Computed values

Task: estimate the DFT-r2SCAN result for Ir3La3O11 (Pn-3) (remark: the magnetic order is undecided).
Answer: maximum magnetic moment on an individual atom 0.44 Bohr magnetons, μ0M 0.03 T, absolute value of the spin polarization at EF 41 % and ferromagnetic stabilization energy relative to the lowest competing magnetic order -12 meV per magnetic atom

Q: What does r2SCAN+rVV10 give for Bi2SnTe5 (C2)?
A: The net magnetic moment μ is 0.0 μB per atom.

Q: What does DFT-r2SCAN give for Cu4Ru2Si (Cmc21)?
A: The E_form is -0.1 eV/atom.

Task: estimate the DFT-r2SCAN result for Ti2ZrC (Cmcm).
Answer: volume 16 A^3/atom

Q: What does PET-MAD, harmonic, on a structure that the potential relaxed and DFT didn't give for ZrRhCoTe6 (Cm)?
A: The frequency of the softest zone-centre optic mode with a machine-learning interatomic potential (negative when imaginary) is 55 cm^-1, the maximum phonon frequency at Γ from a machine-learned interatomic potential (no NAC) is 229 cm^-1, the lowest phonon frequency at cell-doubling wavevectors from a machine-learning potential (negative if imaginary) is 18 cm^-1, the MLIP minimum phonon frequency ω_min (negative if imaginary, otherwise 0) is 0 cm^-1, the highest phonon frequency from a machine-learned interatomic potential is 230 cm^-1 and the ⟨ωph⟩ (ML potential) is 130 cm^-1.

Q: What does DFT-HSE06 give for GeTc2O6 (Pbcn)?
A: The maximum magnetic moment on an individual atom is 1.65 Bohr magnetons, the μ0M is 0.00 T and the ferromagnetic stabilization energy relative to the lowest competing magnetic order is -113 meV per magnetic atom.

Q: What does DFT-r2SCAN give for Zr3Fe3Mn2Y4Sr4O24 (Cc)?
A: The net magnetic moment μ is 0.0 μB per atom.

Q: What does r2SCAN+rVV10 give for Li2AsF (Cmcm) (non-spin-polarized)?
A: The volume is 18 A^3/atom.

Task: estimate the r2SCAN+D4 result for a (11-23)-oriented surface of AgSbSe2 (R-3m) (remark: perhaps lowered by a distortion).
Answer: E_surf 0.4 J/m2

Q: What does r2SCAN+rVV10 give for MgCu2As2 (P-3m1)?
A: The gravimetric O2 uptake in the first step is 2.7 %.

Task: estimate the DFT-r2SCAN result for BeB2N2 (R-3m).
Answer: ρ 3.19 g/cm^3, formation energy ΔEcp relative to the most competing phases 534 meV/atom and cohesive energy per atom 5.77 eV/atom

Q: What does HSEsol give for Cu3Li7Na4SiTe9 (C2221)?
A: The calculated band gap is 1.9 eV.

Task: estimate the DFT-r2SCAN result for WZn3O6 (R-3).
Answer: ρ 7.15 g/cm^3, formation energy ΔEcp relative to the most competing phases 97 meV/atom and cohesive energy per atom 4.76 eV/atom

Q: What does r2SCAN+U give for CuNdO3 (Pnma)?
A: The ρ is 6.92 g/cm^3.

Q: What does DFT-r2SCAN give for ordered In0.25Ga0.75N (Pmn21)?
A: The B0 is 180 GPa.

Task: estimate the DFT-r2SCAN result for a (110)-oriented surface of MoSi (P213).
Answer: E_surf 2.3 J/m2

Q: What does r2SCAN+rVV10 give for a (02-21)-oriented surface of FeNaSe2 (R3) (remark: perhaps lowered by a distortion)?
A: The E_surf is 0.5 J/m2.

Task: estimate the rev-vdW-DF2 result for Bi4As2Se3 (P-3m1).
Answer: volume 28 A^3/atom

Q: What does r2SCAN+rVV10 give for CrSeI (I41md)?
A: The volume is 26 A^3/atom.

Q: What does DFT-r2SCAN give for VCaO3F (P4/nmm)?
A: The E_form is -3.0 eV/atom.

Task: estimate the DFT-HSE06 result for Cs3Ag3Bi2 (I-43m).
Answer: calculated band gap 0.5 eV

Task: estimate the r2SCAN+rVV10 result for MoMg2Se3 (P-1).
Answer: E_form -1.1 eV/atom

Task: estimate the DFT-r2SCAN result for WCu2O6 (P-1).
Answer: E_form -1.2 eV/atom

Q: What does r2SCAN+rVV10 give for PtTi3P2 (Imm2)?
A: The ρ is 7.70 g/cm^3, the formation energy ΔEcp relative to the most competing phases is 148 meV/atom, the cohesive energy per atom is 5.75 eV/atom and the DOS at the Fermi level is 0.64 per eV per atom.

Q: What does DFT-HSE06 give for PI3 (P63)?
A: The calculated direct band gap is 2.94 eV.

Q: What does r2SCAN+rVV10 give for GeV2S5 (C222)?
A: The E_form is -0.9 eV/atom.

Q: What does DFT-r2SCAN give for ZnLi2Ge (F-43m)?
A: The net magnetic moment μ is 0.0 μB per atom.

Experiment gives Zr3N4 (I-43d) a volume of 10.94 Å³/atom (diffraction).
Q: What does DFT-r2SCAN give for c-Zr3N4?
A: The volume is 11 A^3/atom.

Task: estimate the r2SCAN+rVV10 result for CuFrTe3Se (P212121).
Answer: B0 17 GPa

Q: What does DFT-r2SCAN give for IrAu2O3 (C2/m) (remark: the magnetic order is undecided)?
A: The maximum magnetic moment on an individual atom is 0.12 Bohr magnetons, the μ0M is 0.01 T, the absolute value of the spin polarization at EF is 24 % and the ferromagnetic stabilization energy relative to the lowest competing magnetic order is 2 meV per magnetic atom.

Task: estimate the DFT-r2SCAN result for a (230)-oriented surface of GaMg2SbN4 (Pmn21).
Answer: E_surf 1.5 J/m2

Q: What does DFT-r2SCAN give for CrMo3C3 (Pmm2)?
A: The net magnetic moment μ is 0.0 μB per atom.